Computed values

Within Boltzmann equation in r2SCAN+rVV10, CaCo2O4 (P21/m) (temperature: 300) is found to have a mean phonon thermal conductivity κph at 300 K calculated using r2SCAN with van der Waals corrections of 30.5 W/(m K), a 300 K lattice thermal conductivity (LTC) in the lowest-κ direction from r2SCAN Boltzmann transport calculations of 16.23 W/(m K), a max/min LTC anisotropy at 300 K (DFT-r2SCAN + BTE) of 2.48, a mean phonon Γ/ω at 300 K (r2SCAN BTE) of 0.49 % and a Wigner coherence term as a fraction of the total lattice thermal conductivity at 300 K (r2SCAN, Boltzmann transport) of 1.11 %.

Within Boltzmann equation in r2SCAN+rVV10, trigonal Be3PoTe2 (P3m1, trigonal) (temperature: 300) is found to have a mean phonon thermal conductivity κph at 300 K calculated using r2SCAN with van der Waals corrections of 42.0 W/(m K), a 300 K lattice thermal conductivity (LTC) in the lowest-κ direction from r2SCAN Boltzmann transport calculations of 26.96 W/(m K), a max/min LTC anisotropy at 300 K (DFT-r2SCAN + BTE) of 1.84, a mean phonon Γ/ω at 300 K (r2SCAN BTE) of 0.31 % and a Wigner coherence term as a fraction of the total lattice thermal conductivity at 300 K (r2SCAN, Boltzmann transport) of 0.26 %.

Within Boltzmann equation in r2SCAN+rVV10, tetragonal cesium magnesium tin telluride (Cs2MgSnTe4) (I-42m, tetragonal) (temperature: 300) is found to have a mean phonon thermal conductivity κph at 300 K calculated using r2SCAN with van der Waals corrections of 1.03 W/(m K), a 300 K lattice thermal conductivity (LTC) in the lowest-κ direction from r2SCAN Boltzmann transport calculations of 0.78 W/(m K), a max/min LTC anisotropy at 300 K (DFT-r2SCAN + BTE) of 1.97, a mean phonon Γ/ω at 300 K (r2SCAN BTE) of 2.00 % and a Wigner coherence term as a fraction of the total lattice thermal conductivity at 300 K (r2SCAN, Boltzmann transport) of 6.12 %.

monoclinic CsGeTe2 (P21/c, monoclinic) (temperature: 300) was studied in Boltzmann equation in r2SCAN+rVV10, where its mean phonon thermal conductivity κph at 300 K calculated using r2SCAN with van der Waals corrections equals 0.67 W/(m K), its 300 K lattice thermal conductivity (LTC) in the lowest-κ direction from r2SCAN Boltzmann transport calculations equals 0.47 W/(m K), its max/min LTC anisotropy at 300 K (DFT-r2SCAN + BTE) equals 2.00, its mean phonon Γ/ω at 300 K (r2SCAN BTE) equals 2.27 % and its Wigner coherence term as a fraction of the total lattice thermal conductivity at 300 K (r2SCAN, Boltzmann transport) equals 12.21 %.

Within Boltzmann equation in r2SCAN+rVV10, cubic bismuth telluride iodide (F-43m, cubic) (temperature: 300) is found to have a mean phonon thermal conductivity κph at 300 K calculated using r2SCAN with van der Waals corrections of 0.83 W/(m K), a 300 K lattice thermal conductivity (LTC) in the lowest-κ direction from r2SCAN Boltzmann transport calculations of 0.83 W/(m K), a max/min LTC anisotropy at 300 K (DFT-r2SCAN + BTE) of 1.00, a mean phonon Γ/ω at 300 K (r2SCAN BTE) of 2.50 % and a Wigner coherence term as a fraction of the total lattice thermal conductivity at 300 K (r2SCAN, Boltzmann transport) of 6.00 %. When BiTeI (P3m1) is measured, the thermal conductivity is 1 W/(m K) (polycrystal, 300 K, less the electrons' part, laser flash with Dulong-Petit heat capacity).

PtSiS (Pca21) (temperature: 300) was studied in Boltzmann equation in r2SCAN+rVV10, where its mean phonon thermal conductivity κph at 300 K calculated using r2SCAN with van der Waals corrections equals 37.1 W/(m K), its 300 K lattice thermal conductivity (LTC) in the lowest-κ direction from r2SCAN Boltzmann transport calculations equals 28.92 W/(m K), its max/min LTC anisotropy at 300 K (DFT-r2SCAN + BTE) equals 1.48, its mean phonon Γ/ω at 300 K (r2SCAN BTE) equals 0.21 % and its Wigner coherence term as a fraction of the total lattice thermal conductivity at 300 K (r2SCAN, Boltzmann transport) equals 0.14 %.

TlBi3Te2I6 (C2) (temperature: 300) was studied in Boltzmann equation in r2SCAN+rVV10, where its mean phonon thermal conductivity κph at 300 K calculated using r2SCAN with van der Waals corrections equals 0.21 W/(m K), its 300 K lattice thermal conductivity (LTC) in the lowest-κ direction from r2SCAN Boltzmann transport calculations equals 0.15 W/(m K), its max/min LTC anisotropy at 300 K (DFT-r2SCAN + BTE) equals 1.92, its mean phonon Γ/ω at 300 K (r2SCAN BTE) equals 4.80 % and its Wigner coherence term as a fraction of the total lattice thermal conductivity at 300 K (r2SCAN, Boltzmann transport) equals 42.00 %.

orthorhombic cesium bismuth antimonide (Cs2BiSb) (P212121, orthorhombic) (temperature: 300) was studied in Boltzmann equation in r2SCAN+rVV10, where its mean phonon thermal conductivity κph at 300 K calculated using r2SCAN with van der Waals corrections equals 0.28 W/(m K), its 300 K lattice thermal conductivity (LTC) in the lowest-κ direction from r2SCAN Boltzmann transport calculations equals 0.23 W/(m K), its max/min LTC anisotropy at 300 K (DFT-r2SCAN + BTE) equals 1.69, its mean phonon Γ/ω at 300 K (r2SCAN BTE) equals 4.00 % and its Wigner coherence term as a fraction of the total lattice thermal conductivity at 300 K (r2SCAN, Boltzmann transport) equals 23.00 %.